First-principles data

Crystal & Space group & Case & Method & Result & measured \\
\hline
Ge1 Mo1 O4 & P$\bar{4}$2$_1$m, No. 113 & - & DFT (r2SCAN) & a 4.524 angstrom; lattice constant c 6.105 angstrom; density 6.181 g/cm^3; ⟨d$_{NN}$⟩ 1.920 angstrom & - \\
SiGe & P-6m2 & - & hybrid DFT (HSE06) & a 3.914 angstrom; lattice constant c 12.84 angstrom; density 3.926 g/cm^3; ⟨d$_{NN}$⟩ 2.389 angstrom; shortest Ge–neighbor distance in the first coordination shell 2.396 angstrom; longest Ge bond length in the first coordination shell 2.475 angstrom & - \\
silicon(IV) fluoride (SiF$_4$) & C2/c, No. 15 & - & HSE06+D3 & a 8.995 angstrom; unit-cell edge length b 4.428 angstrom; lattice constant c 8.499 angstrom; density 2.291 g/cm^3; ⟨d$_{NN}$⟩ 1.564 angstrom; β angle of the conventional unit cell 117.0 deg & SiF4 (I-43m): density = 2.18 g/cm³ \\
O3 Sn1 Ta1 & C2, No. 5 & - & DFT (r2SCAN) & a 5.320 angstrom; unit-cell edge length b 9.185 angstrom; lattice constant c 7.054 angstrom; density 6.886 g/cm^3; ⟨d$_{NN}$⟩ 2.033 angstrom; β angle of the conventional unit cell 103.4 deg & - \\
dithallium selenide (Tl$_2$Se) & P$\bar{3}$m1, No. 164 & - & DFT (r2SCAN) & a 4.453 angstrom; density 8.117 g/cm^3; ⟨d$_{NN}$⟩ 3.051 angstrom & Tl2Se (tetragonal, P4/n): density = 9.05 g/cm³ \\
Cd1 Hg2 Se5 Zn2 & R3m, No. 160 & - & DFT (r2SCAN) & a 4.198 angstrom; lattice constant c 52.25 angstrom; density 6.492 g/cm^3; ⟨d$_{NN}$⟩ 2.551 angstrom & - \\
La2V2C3 & C2/m & - & DFT (r2SCAN) & a 10.69 angstrom; unit-cell edge length b 3.660 angstrom; lattice constant c 5.929 angstrom; density 6.166 g/cm^3; ⟨d$_{NN}$⟩ 2.168 angstrom; β angle of the conventional unit cell 105.2 deg & - \\
La2 Li1 O6 Ru1 & C2/m, No. 12 & - & DFT (PBEsol) & a 9.559 angstrom; unit-cell edge length b 5.446 angstrom; lattice constant c 5.583 angstrom; density 6.763 g/cm^3; ⟨d$_{NN}$⟩ 2.033 angstrom; β angle of the conventional unit cell 125.5 deg & - \\
CaZn2O3 & P3m1 & - & DFT (PBEsol) & a 3.362 angstrom; lattice constant c 8.276 angstrom; density 4.485 g/cm^3; ⟨d$_{NN}$⟩ 1.999 angstrom; shortest Zn–neighbor distance in the first coordination shell 1.949 angstrom; longest Zn bond length in the first coordination shell 2.037 angstrom & - \\
Bi1 Rb2 Sb1 Sn2 & P3m1, No. 156 & - & DFT (r2SCAN) & a 4.514 angstrom; lattice constant c 13.67 angstrom; density 5.087 g/cm^3; ⟨d$_{NN}$⟩ 3.218 angstrom & - \\
niobium(IV) telluride (NbTe$_2$) & P6$_3$/mmc, No. 194 & +2% (0001) biaxial strain & r2SCAN+D3(BJ) & a 3.767 angstrom; lattice constant c 26.48 angstrom; density 7.107 g/cm^3; ⟨d$_{NN}$⟩ 2.808 angstrom; shortest Te–neighbor distance in the first coordination shell 2.805 angstrom; longest Te bond length in the first coordination shell 2.811 angstrom & unstrained NbTe2 (hexagonal): density = 7.6 g/cm³ (298 K) \\
Fe1 Ir1 La1 Si2 & I$\bar{4}$m2, No. 119 & - & DFT (r2SCAN) & a 4.104 angstrom; lattice constant c 10.11 angstrom; density 8.640 g/cm^3; ⟨d$_{NN}$⟩ 2.523 angstrom & - \\
Pd1 Te4 V1 & Cm, No. 8 & - & r2SCAN+rVV10 & a 13.60 angstrom; unit-cell edge length b 3.884 angstrom; lattice constant c 6.401 angstrom; density 7.151 g/cm^3; ⟨d$_{NN}$⟩ 2.661 angstrom; β angle of the conventional unit cell 113.5 deg & - \\
C$_7$H$_5$NO$_5$ & P$\bar{1}$, No. 2 & +1.5% (001) biaxial strain & HSE06+D3 & a 5.153 angstrom; unit-cell edge length b 8.945 angstrom; lattice constant c 9.244 angstrom; density 1.690 g/cm^3; ⟨d$_{NN}$⟩ 1.151 angstrom; shortest H–neighbor distance in the first coordination shell 0.985 angstrom & C7H5NO5 (P-1): a = 5.125, b = 8.776, c = 9.267 Å (single crystal, 120 K, single-crystal diffraction, on the paper's own axes) \\
C$_3$H$_9$ClSn & P2$_1$/m, No. 11 & pressurized to 4 GPa & HSE06+D3 & a 5.766 angstrom; unit-cell edge length b 7.309 angstrom; lattice constant c 6.100 angstrom; density 2.577 g/cm^3; ⟨d$_{NN}$⟩ 1.252 angstrom; average nearest-neighbor distance at the 3-coordinate Sn site 2.112 angstrom & - \\
Mg2 S3 Se3 Sn4 & C2/m, No. 12 & pressurized to 6 GPa & DFT (r2SCAN) & a 20.76 angstrom; unit-cell edge length b 3.932 angstrom; lattice constant c 6.825 angstrom; density 5.405 g/cm^3; ⟨d$_{NN}$⟩ 2.732 angstrom; average nearest-neighbor distance at the 6-coordinate Mg site 2.664 angstrom & - \\
Ge1 O4 Si1 & C2, No. 5 & - & DFT (PBEsol) & a 4.985 angstrom; unit-cell edge length b 8.915 angstrom; lattice constant c 8.448 angstrom; density 2.914 g/cm^3; β angle of the conventional unit cell 91.31 deg & - \\
Bi1 Sb1 Sc8 Te6 & Fmm2, No. 42 & - & DFT (r2SCAN) & a 8.416 angstrom; unit-cell edge length b 13.61 angstrom; lattice constant c 14.57 angstrom; density 5.795 g/cm^3; ⟨d$_{NN}$⟩ 2.942 angstrom; shortest Bi–neighbor distance in the first coordination shell 2.971 angstrom & - \\
Ca3 Cu4 Sr1 & P3m1, No. 156 & - & DFT (r2SCAN) & a 4.188 angstrom; lattice constant c 14.53 angstrom; density 3.477 g/cm^3; ⟨d$_{NN}$⟩ 2.743 angstrom; shortest Sr–neighbor distance in the first coordination shell 3.183 angstrom; longest Sr bond length in the first coordination shell 3.187 angstrom & - \\
C$_{12}$H$_{14}$Cl$_2$N$_2$O$_8$ & P$\bar{1}$, No. 2 & - & r2SCAN+D3(BJ) & a 6.054 angstrom; unit-cell edge length b 6.582 angstrom; lattice constant c 9.719 angstrom; density 1.705 g/cm^3; ⟨d$_{NN}$⟩ 1.192 angstrom & a = 6.069, b = 6.726, c = 9.8 Å (single crystal, 120 K, single-crystal X-ray diffraction, on the paper's own axes) \\
Cu1 Pd2 Sn1 & P4/mmm, No. 123 & - & DFT (PBEsol) & a 3.978 angstrom; lattice constant c 3.809 angstrom; density 10.88 g/cm^3; ⟨d$_{NN}$⟩ 2.754 angstrom & Cu1 Pd2 Sn1 (cabriite): density = 10.7 g/cm³ \\
F2 In1 Mo1 O1 & P4/mmm, No. 123 & - & DFT (r2SCAN) & a 4.367 angstrom; lattice constant c 3.834 angstrom; density 6.012 g/cm^3; ⟨d$_{NN}$⟩ 2.221 angstrom & - \\
Al9 Ni1 Ru2 Ti4 & P4mm, No. 99 & uniaxially strained by +3% along [001] & DFT (r2SCAN) & a 3.864 angstrom; lattice constant c 15.96 angstrom; density 4.845 g/cm^3; ⟨d$_{NN}$⟩ 2.700 angstrom; shortest Ni–neighbor distance in the first coordination shell 2.656 angstrom; longest Ni bond length in the first coordination shell 2.733 angstrom & - \\
Hg1 S2 Se3 Zn4 & R3m, No. 160 & -1.6% (10$\bar{1}$0) biaxial strain & hybrid DFT (HSE06) & a 4.046 angstrom; lattice constant c 48.57 angstrom; density 5.607 g/cm^3; ⟨d$_{NN}$⟩ 2.401 angstrom; shortest Zn–neighbor distance in the first coordination shell 2.322 angstrom; longest Zn bond length in the first coordination shell 2.463 angstrom & - \\
Ag1 Hf1 & P4/nmm, No. 129 & - & DFT (PBEsol) & a 3.391 angstrom; lattice constant c 6.519 angstrom; density 12.69 g/cm^3; ⟨d$_{NN}$⟩ 2.851 angstrom & - \\
high cristobalite (silicon(IV) oxide) & - & - & DFT (r2SCAN) & a 7.403 angstrom; density 1.968 g/cm^3; ⟨d$_{NN}$⟩ 1.603 angstrom; shortest O–neighbor distance in the first coordination shell 1.603 angstrom; longest O bond length in the first coordination shell 1.603 angstrom & a = 7.12 Å (β-cristobalite, pseudocubic), density = 2.2 g/cm³ (β-cristobalite) \\
coronene (C$_{24}$H$_{12}$) & P2$_1$/c, No. 14 & pressurized to 2 GPa & r2SCAN+D3(BJ) & a 9.622 angstrom; lattice constant c 15.06 angstrom; density 1.631 g/cm^3; ⟨d$_{NN}$⟩ 1.192 angstrom; shortest C–neighbor distance in the first coordination shell 1.078 angstrom; longest C bond length in the first coordination shell 1.417 angstrom & C24H12 (P21/c): a = 10.085, b = 4.691 Å (single crystal, 295 K, single-crystal X-ray diffraction, on the paper's own axes) \\
B3 In1 N4 & Cm, No. 8 & - & DFT (r2SCAN) & a 9.477 angstrom; unit-cell edge length b 2.654 angstrom; lattice constant c 5.710 angstrom; density 4.858 g/cm^3; ⟨d$_{NN}$⟩ 1.567 angstrom; β angle of the conventional unit cell 104.6 deg & - \\
Ba1 Cu2 O4 & I4$_1$/a, No. 88 & - & DFT (r2SCAN) & a 6.271 angstrom; lattice constant c 9.491 angstrom; density 5.845 g/cm^3; ⟨d$_{NN}$⟩ 1.962 angstrom & - \\
Co3 Ni1 & P$\bar{6}$m2, No. 187 & pressurized to 16 GPa & DFT (PBEsol) & a 2.405 angstrom; lattice constant c 7.791 angstrom; density 10.02 g/cm^3; ⟨d$_{NN}$⟩ 2.388 angstrom; shortest Co–neighbor distance in the first coordination shell 2.383 angstrom; longest Co bond length in the first coordination shell 2.405 angstrom & - \\
Cr3 Ge2 Sr2 & Pmma, No. 51 & - & DFT (PBE) & a 9.513 angstrom; unit-cell edge length b 4.250 angstrom; lattice constant c 7.912 angstrom & - \\
Bi1 In2 Ni3 & P6/mmm, No. 191 & +1.5% (0001) biaxial strain & DFT (r2SCAN) & a 5.387 angstrom; lattice constant c 4.304 angstrom; density 9.438 g/cm^3; ⟨d$_{NN}$⟩ 2.661 angstrom; shortest Bi–neighbor distance in the first coordination shell 2.693 angstrom; longest Bi bond length in the first coordination shell 2.693 angstrom & - \\